## W₂Si₃C₅ [I4̄m2]
SCAN results
calculated band gap: 0.00 eV

## Al₃GaN₄ [Pmm2]
HSE06 results
calculated band gap: 3.94 eV
observed: Al0.75Ga0.25N (alloy, wurtzite, P63mc): band gap 5.25 eV (film, 300 K, deep-UV photoluminescence)

## Mg2ZnO3 [C2/m], -2% biaxial strain in the (001) plane
PBE0@PBE results
calculated band gap: 5.46 eV

## In₂S [Pn3̄m]
HSEsol results
calculated band gap: 0.00 eV

## ZnMg₃O₄ [C2/m], -3.6% biaxial strain in the (001) plane
HSE06 results
calculated band gap: 5.47 eV

## PbBa₂O₄ [I4/mmm], on the lattice of Ba2HfO4
TASK results
calculated band gap: 2.08 eV
observed: unstrained PbBa2O4 (I4/mmm): band gap 1.45 eV (powder, diffuse reflectance)

## C54 TiGe2 [Fddd], +5.4% shear strain between [010] and [001]
PBE results
calculated band gap: 0.00 eV
observed: unstrained TiGe2 (Fddd): band gap 0 eV (metallic, no gap)

## NiPt₂Co [P3m1], +1.5% biaxial strain in the (0001) plane
WC results
calculated band gap: 0.00 eV

## SiGe₅Sb₈ [Pm]
HSE06 results
calculated band gap: 0.00 eV

## AlInSb₂ [P3m1]
LDA results
calculated band gap: 0.52 eV

## MgZnO2 [P4/mmm], -3% biaxial strain in the (001) plane
LDA+U results
calculated band gap: 2.45 eV
observed: MgZnO2 (alloy, P63mc): band gap 4.5 eV (film)

## antifluorite Li2S [Fm-3m], +3.6% biaxial strain in the (110) plane, other dimensions held
GW (G₀W₀@LDA) results
calculated band gap: 5.06 eV

## γ-CuBr
PBE+U results
calculated band gap: 1.47 eV
observed: band gap 3.05 eV (zinc blende, 298 K)

## GaIn₃O₆ [R3], +1.5% biaxial strain in the (0001) plane, other dimensions held
HSE06@PBE results
calculated band gap: 2.70 eV

## Ga₂AlIn₃P₃As₃ [P31m], +0.5% biaxial strain in the (0001) plane
PBE+D3(BJ) results
calculated band gap: 0.00 eV

## Ga₂InB₃N₆ [P3m1], at 4.5 GPa
HSE06@PBE results
calculated band gap: 1.68 eV